DFT results

Experimentally, Sn (β-Sn, I41/amd) has a highest zone-centre phonon of 132.5 cm⁻¹ (Γ5 mode, neutron scattering). When tin (space group I4/mmm) is calculated with GGA-PBE (remark: without LO-TO splitting), the highest-frequency Γ mode without LO–TO splitting is 189 cm-1. We ran GGA-PBE on NbTaC2 (space group P4/mmm) and found that its DOS within ~0.2 eV of E$_{F}$ is 0.338 states/eV per atom and its average Fermi velocity is 8.470 10⁵ m/s. In experiments on unstrained NiSi2 (Fm-3m), the volume is 13.17 Å³/atom (diffraction). When nickel disilicide (space group Fm$\bar{3}$m) ((001)-plane biaxial strain: +1.5%) is calculated with r²SCAN, the V/N is 13 Å^3/atom. When CrW$_{3}$O$_{12}$ (space group Pmmm) is calculated with MACE-MPA-0 (machine-learned potential) (remark: without LO-TO splitting), the highest-frequency Γ mode without LO–TO splitting is 995 cm-1. We ran r²SCAN on NiCo$_{2}$Fe (space group P4/mmm) (remark: doubtful: it includes the strain energy of another functional's geometry) and found that its formation energy per atom is -0.1 eV/atom. When CdZn2In2O6 (space group R3m) is calculated with rSCAN (remark: doubtful: it includes the strain energy of another functional's geometry), the formation energy per atom is -1.6 eV/atom. We ran SevenNet-0 (machine-learned potential) on AlZnFeCr (space group P4mm) (remark: without LO-TO splitting) and found that its highest-frequency Γ mode without LO–TO splitting is 276 cm-1. We ran LDA on defect chalcopyrite zinc gallium telluride (space group I$\bar{4}$) and found that its average electron effective mass is 0.09 m0. When Hg$_{2}$MnO$_{3}$ (space group Pmmn) is calculated with PBE+U, the formation energy per atom is -1.0 eV/atom. When PtRuNa$_{4}$Sb$_{4}$ (space group C2/m) (uniaxially strained by +1.5% along [010]) is calculated with r²SCAN, the V/N is 25 Å^3/atom. We ran r2SCAN+rVV10 on VCrTe$_{4}$ (space group P$\bar{6}$m2) (remark: doubtful) and found that its DOS within ~0.2 eV of E$_{F}$ is 0.361 states/eV per atom and its spin polarization near the Fermi level is 62.83 %. We ran LDA on a two-dimensional structure of Ga$_{4}$N$_{3}$Cl$_{3}$ (uniaxial strain of -1% parallel to the shortest primitive vector) and found that its average electron effective mass is 0.38 m0. When MgMnSc2 (space group Pmm2) (at 8 GPa) is calculated with GGA-PBEsol, the magnetic moment per atom is 0.4 μ_B/atom. We ran GGA-PBEsol on AlYSe$_{3}$ (space group R32) ((0001)-plane biaxial strain: -3%) and found that its strain energy per atom is 14.71 meV per atom and its mean in-plane stress σ$_{∥}$ (positive = tensile) is -3.270 GPa. When NaLiNb2O6 (space group Cmmm) is calculated with GGA-PBE (remark: doubtful), the orientationally averaged effective hole mass (harmonic average) is 1.732 m0. We ran GGA-PBEsol on PtZnF$_{6}$ (space group R$\bar{3}$) (uniaxially strained by +1% along [11$\bar{2}$0]) (remark: doubtful) and found that its orientationally averaged effective hole mass (harmonic average) is 3.167 m0.